Calculated properties

Q: What does DD-PBE0 give for CsCuS in Cmcm, orthorhombic?
A: The theoretical minimum vertical band gap is 3.675 eV.

Q: What does HSE06 hybrid DFT give for SrCu2SiSe4 in I-42m?
A: The formation energy from the elements is -0.88 eV per atom.

Q: What does r2SCAN meta-GGA give for Ag₃Mg in P6₃/mmc, hexagonal?
A: The V/N is 17.5 Å³/atom.
Measurements on Ag3Mg (Pm-3m) find a volume of 17.34 Å³/atom (diffraction).

Q: What does SevenNet-0 (machine-learned potential) give for AuC₂K in P4/mmm, tetragonal?
A: The formation energy from the elements is 0.10 eV per atom.

Task: estimate the optPBE-vdW result for Ag₂Lu in I4/mmm, tetragonal.
Answer: product of resistivity and electron mean free path in the ab plane 15.14 10⁻¹⁶ Ω m² and ρλ figure of merit for c-axis transport 16.91 10⁻¹⁶ Ω m²

Task: estimate the MACE-MPA-0 (machine-learned potential) result for Hf2Ti2Ru in R-3m.
Answer: elastic tensor component C44 51.50 GPa, Poisson's ratio (Voigt–Reuss–Hill average) 0.344, speed of sound (longitudinal, polycrystalline) 4.360 km s⁻¹, polycrystalline shear wave velocity 2.124 km s⁻¹ and Debye temperature (elastic) 271.4 K

Task: estimate the HSE06 hybrid DFT result for Al₂Fe₇ in P3̄m1, trigonal.
Answer: net spin moment 2.13 Bohr magnetons per atom

Q: What does DFT (PBEsol) give for HfSi₆TaZr in P2, monoclinic (constrained to the HfTaVSi₆ lattice)?
A: The room-temperature resistivity is 11.1 μΩ·cm.